Simulation summary

AlZn3Sr (I4mm) by GGA-PBEsol -> formation energy -0.21 eV per atom
bct Si (I4/mmm), [001] axis strained uniaxially by +0.75% by SCC-DFTB (tight binding) -> energy relative to the unstrained cell 0.576 meV/atom, uniaxial stress, positive in tension 1.134 GPa
NiSrTeO6 (P312) by GGA-PBEsol -> elastic constant C13 60.74 GPa, elastic constant C33 127.8 GPa, elastic constant C44 43.42 GPa, Poisson's ratio (Hill average) 0.294, longitudinal speed of sound in a polycrystal 5.802 km/s, transverse speed of sound in a polycrystal 3.133 km/s
CdPb2TeO6 (Fm-3m) by MACE-MPA-0 (machine-learned potential) (remark: without LO-TO splitting) -> highest zone-center phonon frequency 719 cm⁻¹
Ag2CdGeTe4 (I-42m) by GGA-PBEsol -> bulk modulus 47 GPa
Cu3La (R-3m) by DFT-LDA -> density of states within about 0.2 eV of the Fermi level 0.598 states/eV per atom, mean Fermi velocity 4.331 10⁵ m/s
Mg4RbSb3 (P4/mmm) by WC -> computed band gap 0.76 eV
ordered Zn0.5Cd0.5Ti2O5 (Amm2) by HSEsol -> hole mass (harmonic mean over directions) 1.659 m_e, highest zone-centre vibration of the computed cell 1013 cm⁻¹, energy of mixing from ZnTi2O5 and CdTi2O5 in the Cmcm structure 8.375 meV/atom
InHf (P21/m) by MACE-MPA-0 (machine-learned potential) -> volume 21.8 Å³ per atom
α-rhombohedral B, (0001) in-plane biaxial strain of +2.4% by r2SCAN+D4 (remark: without LO-TO splitting) -> highest zone-center phonon frequency 1170 cm⁻¹
ordered Zr0.5Ti0.5CoSi (Imma) by SevenNet-0 (machine-learned potential) -> volume 14.3 Å³ per atom
RaLi2GeSe4 (I-42m) by HISS -> volume 26.6 Å³ per atom
Mg3BN3 (P4/mmm) by PET-MAD-S 1.6 (machine-learned potential) -> volume 10.7 Å³ per atom [observed: Mg3BN3 (P63/mmc): volume = 12.46 Å³/atom (diffraction)]
V2FeNi9 (Immm) by MACE-MPA-0 (machine-learned potential) -> volume 11.3 Å³ per atom
Sc2Y2Si2N (I4/mmm) by DFT-LDA -> computed band gap 0.00 eV
TlCuPtMg (F-43m) by HSE -> computed band gap 0.00 eV
SrZnSi3 (I4mm) by HSE (remark: without LO-TO splitting) -> highest zone-center phonon frequency 363 cm⁻¹
Hf3S5Se (R3) by optB88-vdW (remark: without LO-TO splitting) -> highest zone-center phonon frequency 323 cm⁻¹
MgHgS2 (P3m1) by DFT-LDA -> volume 23.2 Å³ per atom
VZr2B4 (Immm) by r²SCAN -> density 5.946 g/cm³, mean distance to the nearest neighbour 2.039 Å, lattice constant a 3.122 Å, lattice constant b 3.353 Å, lattice constant c 14.76 Å, mean distance from the Zr site to its 7 nearest neighbours 2.546 Å
BaGaPO (P3m1) by GGA-PBEsol -> hole mass (harmonic mean over directions) 0.239 m_e, shear modulus (Hill average) 31.17 GPa, Young's modulus (Hill average) 80.86 GPa, elastic constant C11 121.1 GPa, elastic constant C12 44.37 GPa
ordered Hg0.2Zn0.8Te (R3m) by GGA-PBEsol (remark: without LO-TO splitting) -> highest zone-center phonon frequency 195 cm⁻¹
TiAl2 (Cmmm) by r²SCAN -> lowest optical phonon at the zone centre (negative if imaginary) 227.1 cm⁻¹
In2AlGaAs2Sb2 (Pm) by PET-OMat-S (machine-learned potential) -> formation energy -0.19 eV per atom